Simulation summary

PBEsol predicts that CoRuSi4 (space group P4/mmm, #123) has a V/N of 13.6 Å^3/atom.
PBEsol gives Cl6Cs2Ru (space group Fm-3m, #225) (+1.5% [001] uniaxial strain) a V/N of 28.7 Å^3/atom.
PBEsol predicts that CoRh (space group P3m1, #156) (under biaxial strain of +1.2% in the (0001) plane) has a V/N of 12.3 Å^3/atom.
r²SCAN+D3(BJ)-ATM gives AlCuO6Ti2 (space group R3, #146) a V/N of 9.7 Å^3/atom.
PBE+D3(BJ) gives S4SnV (space group P-3m1, #164) a V/N of 19.0 Å^3/atom.
PBE gives Cd3SnTe4 (space group I4/mmm) a V/N of 29.6 Å^3/atom.
PBEsol+D3(BJ) gives 1T-Se2Sn (under biaxial strain of +1% in the (0001) plane) a V/N of 24.1 Å^3/atom. In experiments on unstrained Se2Sn (P-3m1), the volume is 25.73 Å³/atom (diffraction).
PBE gives rocksalt BiY a V/N of 31.6 Å^3/atom.
PBE predicts that ordered ZnS0.75Se0.25 (space group P3m1, #156) has a V/N of 20.9 Å^3/atom.
PET-OMat-S (machine-learned potential) gives NaLiB2O4 (space group I-4) (-3.6% uniaxial strain along [110]) a V/N of 8.0 Å^3/atom.
MACE-MPA-0 (machine-learned potential) predicts that C2N3Ti5 (space group R-3m, #166) (under biaxial strain of -1% in the (0001) plane) has a V/N of 9.7 Å^3/atom.
r²SCAN gives ordered GaP0.375As0.625 (space group P2, #3) (-0.75% [100] uniaxial strain) a V/N of 21.7 Å^3/atom.
MACE-MPA-0 (machine-learned potential) predicts that Hf9W4S (space group P63/mmc) has a V/N of 19.9 Å^3/atom.
PBEsol gives PbTe2Zn (space group R-3m, #166) (pressure: 2 GPa) a V/N of 26.5 Å^3/atom.
PBEsol predicts that AgGaSSe (space group Cc, #9) has a V/N of 22.5 Å^3/atom.
LDA gives Cd5S3Se2 (space group R3m) a V/N of 25.6 Å^3/atom.
PBE gives rocksalt CHf (space group Fm-3m, #225) a V/N of 12.6 Å^3/atom.
r²SCAN predicts that CNi3Zn (space group Pm-3m, #221) has a V/N of 10.4 Å^3/atom.
PBEsol predicts that Si5C3Ge2 (space group Imm2) (+1% biaxial strain in the (001) plane) has a V/N of 14.0 Å^3/atom.
PET-MAD-S 1.6 (machine-learned potential) gives Al3As8B5 (space group Cm, #8) (under biaxial strain of +1% in the (010) plane) a V/N of 17.6 Å^3/atom.
PET-MAD-S 1.6 (machine-learned potential) gives Ta2Nb2CuAgAl10 (space group I4/mmm) (+2% biaxial strain in the (001) plane) a V/N of 16.2 Å^3/atom.
PBE+D3 predicts that As2BGa (space group R3m, #160) has a V/N of 18.4 Å^3/atom.
PBE+D3(BJ) predicts that PtS2Se2V (space group P-3m1, #164) has a V/N of 18.7 Å^3/atom.
PBEsol gives GaScN2 (space group P-4m2) a V/N of 12.8 Å^3/atom.
LDA gives Se6TiZr2 (space group R-3, #148) a V/N of 22.6 Å^3/atom.
PET-OMAD-S (machine-learned potential) gives cubic CsI3Pb a V/N of 48.7 Å^3/atom. In the lab, CsI3Pb (Pnma) shows a volume of 47.46 Å³/atom (295 K, diffraction).
PBEsol predicts that delafossite CuO2Sc (space group R-3m, #166) (+2.4% [0001] uniaxial strain) has a V/N of 12.7 Å^3/atom. Experimentally, unstrained CuO2Sc (R-3m) has a volume of 12.75 Å³/atom (diffraction).
MACE-MPA-0 (machine-learned potential) predicts that ordered Ru2Ge0.5Si0.5 (space group P-6m2, #187) (pressure: 6 GPa) has a V/N of 13.4 Å^3/atom.
PW91 gives ordered In0.5Ga0.5P (space group P4/mmm, #123) a V/N of 20.8 Å^3/atom.
r²SCAN+D4 predicts that BiInS2Te (space group Imm2, #44) (pressure: 1 GPa) has a V/N of 30.7 Å^3/atom.
rigid-ion Morse (force field) gives Al2Mg3O6 (space group R3m, #160) (under biaxial strain of -0.8% in the (0001) plane) a V/N of 10.4 Å^3/atom.
MACE-MPA-0 (machine-learned potential) gives HgSb2Si (space group R3m, #160) (pressure: 3 GPa) a V/N of 30.3 Å^3/atom.